First-principles data

According to DFT-HSE06, Lu2NbSe8Ta [#5] has a computed lowest direct band-gap energy E_dir of 0.742 eV. At the r²SCAN0 level, AlGa3P4 [#156] shows a computed lowest direct band-gap energy E_dir of 3.224 eV. According to r²SCAN+D3(BJ)-ATM, Cd3MgS2Se2 [#160] has a computed lowest direct band-gap energy E_dir of 1.457 eV. According to DFT-HSE06, O5PbTi2 [#59] (pressure: 4.5 GPa) has a computed lowest direct band-gap energy E_dir of 3.448 eV. At the DFT-PBEsol level, Ba2Sb2O7 [Imma] shows a computed lowest direct band-gap energy E_dir of 1.577 eV. According to DFT (LDA), Br4Rb2Te [#139] (using the Rb2SeBr4 cell parameters) has a computed lowest direct band-gap energy E_dir of 1.595 eV. At the DFT-r2SCAN level, BiCl6CsCu2 [#148] (-1% uniaxial deformation along [0001]) shows a computed lowest direct band-gap energy E_dir of 2.293 eV. According to DFT-r2SCAN, Pb4S3Se2Zn [#160] (using the Pb4CdS3Se2 cell parameters) has a computed lowest direct band-gap energy E_dir of 0.988 eV. At the DFT-HSE06 level, MgTl2SiSe4 [I-42m] (+2% biaxial strain in the (001) plane) shows a computed lowest direct band-gap energy E_dir of 1.350 eV, an elastic strain energy of 3.377 meV/atom and an avg. in-plane stress (+ = tension) of 0.959 GPa. According to DFT-HSE06, KTaO3 [Pm-3m] (+3.6% shear strain between [001] and [110]) has a computed lowest direct band-gap energy E_dir of 4.017 eV. Measurements on unstrained KTaO3 (Pm-3m) find a smallest direct gap of 4.15 eV (295 K, spectroscopic ellipsometry). At the DFT-HSE06 level, GeO4Ti [#12] shows a computed lowest direct band-gap energy E_dir of 4.901 eV. At the DFT-HSE06 level, CdMg3S4 [#215] ([001] axis strained by -2.25%, remaining dimensions unchanged) shows a computed lowest direct band-gap energy E_dir of 3.814 eV. According to vdW-DF-cx, RbLiMgO2 [C2/m] has a computed lowest direct band-gap energy E_dir of 3.538 eV. According to HSE06+D3, BrCl2Tl [#8] has a computed lowest direct band-gap energy E_dir of 3.028 eV. According to DD-RSH-CAM, K4ZnSb2 [R-3m] (-1% biaxial strain in the (10-10) plane) has a computed lowest direct band-gap energy E_dir of 2.034 eV. According to evGW0@r²SCAN, InAl3P3As [Pm] has a computed lowest direct band-gap energy E_dir of 2.628 eV.